[PBE0@PBE] zincblende ZnS in #216, (110) surface, film 13.3 angstroms in thickness: ionization potential = 7.25 eV [measured: ionisation energy = 7.5 eV ((110) face, photoemission)]
[optB86b-vdW] face-centered cubic Ru, (110) surface, film 5.3 angstroms in thickness: density of states within about 0.2 eV of the Fermi level = 1.374 states/eV per atom
[GGA-PBE] ScAlN2 in C2/m, (100) surface, 19.7 Å film: mean distance to the nearest neighbour = 2.093 Å, distance between the film's outermost nuclei = 17.58 Å, shortest distance between two atoms = 2.015 Å
[LDA] YAl3O6 in #146: calculated widest gap near the Fermi level = 5.196 eV, calculated gap between filled and empty levels = 5.196 eV